Task: estimate the DFT-PBE result for AsGeI2K (P-6m2) (P = 1.5 GPa).
Answer: volume 35.3 Å³/atom

Task: estimate the DFT-PBEsol result for rock-salt LiBr (Fm-3m).
Answer: volume 19.8 Å³/atom
In the lab, it shows a volume of 20.81 Å³/atom (diffraction).

Q: What does rev-vdW-DF2 give for ordered WS1.5Se0.5 (P3m1)?
A: The volume is 18.8 Å³/atom.

Q: What does DFT-r2SCAN give for niobium phosphide (I41md) ((001) in-plane biaxial strain of -3%)?
A: The volume is 15.4 Å³/atom.

Task: estimate the Stillinger-Weber (force field) result for CdS2Se2Zn3 (P3m1) (+2.4% uniaxial deformation along [1-100]).
Answer: volume 22.6 Å³/atom

Task: estimate the SevenNet-0 (machine-learned potential) result for AlBTi3 (Pm-3m) (-3.6% uniaxial deformation along [110]).
Answer: volume 15.1 Å³/atom

Task: estimate the DFT-r2SCAN result for AlB2-type scandium diboride (P6/mmm) (-1.5% uniaxial deformation along [1-100]).
Answer: volume 10.0 Å³/atom
Measurements on unstrained ScB2 (P6/mmm) find a volume of 10.08 Å³/atom (diffraction).

Q: What does DFT-PBEsol give for NbO5V (Cm) ((001) in-plane biaxial strain of -2.4%)?
A: The volume is 12.7 Å³/atom.

Task: estimate the DFT-PBEsol result for zinc pyroarsenate (C2/m) ((010) in-plane biaxial strain of +2%).
Answer: volume 12.1 Å³/atom
Experiment gives unstrained Zn2As2O7 (C2/c) a volume of 12.13 Å³/atom (240 K, diffraction).

Q: What does PET-OMat-S (machine-learned potential) give for AuNiO2 (P-4m2) (+2.4% uniaxial deformation along [110])?
A: The volume is 13.0 Å³/atom.

Q: What does PET-OMAD-S (machine-learned potential) give for ordered Si0.5Sn0.5 (I-4m2)?
A: The volume is 21.1 Å³/atom.

Q: What does PET-MAD-S 1.6 (machine-learned potential) give for Ag2AuCuIn12 (Pmm2)?
A: The volume is 24.3 Å³/atom.

Q: What does r2SCAN+D3(BJ) give for Na2AgAl3O6 (C2/m) (C2/m order with 56% unlike pairs)?
A: The volume is 9.7 Å³/atom.

Q: What does DFT-PBE give for C2HfSi (P63mc) ((0001) in-plane biaxial strain of +0.8%)?
A: The volume is 13.5 Å³/atom.

Q: What does DFT-PBEsol give for CoCuNiRu (F-43m)?
A: The volume is 11.7 Å³/atom.

Task: estimate the DFT-PBEsol result for ordered Mg0.5Zn0.5O (P3m1) (ordered P3m1 structure with 17% unlike-atom pairs).
Answer: volume 11.8 Å³/atom

Q: What does DFT-r2SCAN give for AuBi3 (Fm-3m)?
A: The volume is 27.8 Å³/atom.

Q: What does rigid-ion Morse (force field) give for MgZnAl4O8 (Cm) (+0.75% biaxial strain in the (001) plane)?
A: The volume is 9.6 Å³/atom.

Task: estimate the DFT-PBEsol result for L10 NiFe (P4/mmm) (+0.5% uniaxial strain along [100]).
Answer: volume 10.8 Å³/atom
In the lab, unstrained NiFe (P4/mmm) shows a volume of 11.49 Å³/atom (diffraction).

Q: What does PET-OMat-S (machine-learned potential) give for ordered Sc0.75In0.25N (C2/m)?
A: The volume is 11.9 Å³/atom.

Q: What does MACE-MPA-0+D3(BJ) (machine-learned potential) give for GeO5SrTi (P21/c)?
A: The volume is 12.9 Å³/atom.
In the lab, it shows a volume of 12.75 Å³/atom (diffraction).

Task: estimate the DFT-PBEsol result for CGeSn2 (Pm).
Answer: volume 19.2 Å³/atom

Q: What does optB86b-vdW give for D023 titanium trialuminide?
A: The volume is 15.7 Å³/atom.

Q: What does DFT-PBE give for ilmenite-type zinc metastannate (R-3) ((0001) in-plane biaxial strain of +1.5%)?
A: The volume is 12.3 Å³/atom.

Q: What does DFT-PBEsol give for CuGaOTe (P3m1)?
A: The volume is 18.1 Å³/atom.

Q: What does SevenNet-0 (machine-learned potential) give for InGaNAs (I212121)?
A: The volume is 19.6 Å³/atom.

Task: estimate the DFT-PBE result for O5SbTa (I4mm).
Answer: volume 18.8 Å³/atom

Q: What does vdW-DF-cx give for IrLaSi3 (I4mm) ((110) in-plane biaxial strain of -0.75%)?
A: The volume is 17.9 Å³/atom.
Experiment gives unstrained IrLaSi3 (I4mm) a volume of 17.99 Å³/atom (diffraction).

Q: What does GFN1-xTB (tight binding) give for ordered Sn0.5Ge0.25Si0.25 (P-4m2) (-0.5% uniaxial deformation along [110])?
A: The volume is 27.9 Å³/atom.

Q: What does PET-OMAD-S (machine-learned potential) give for alane (R-3c) (+2% uniaxial deformation along [0001])?
A: The volume is 8.1 Å³/atom.
Experimentally, unstrained AlH3 (Pnnm) has a volume of 9.52 Å³/atom (293 K, diffraction).

Task: estimate the DFT-PBE result for NaCl-type lanthanum phosphide ((001) in-plane biaxial strain of -2.4%).
Answer: volume 26.6 Å³/atom
When unstrained LaP (Fm-3m) is measured, the volume is 27.34 Å³/atom (diffraction).

Q: What does DFT-PBEsol give for CoSi4V (R-3m)?
A: The volume is 13.7 Å³/atom.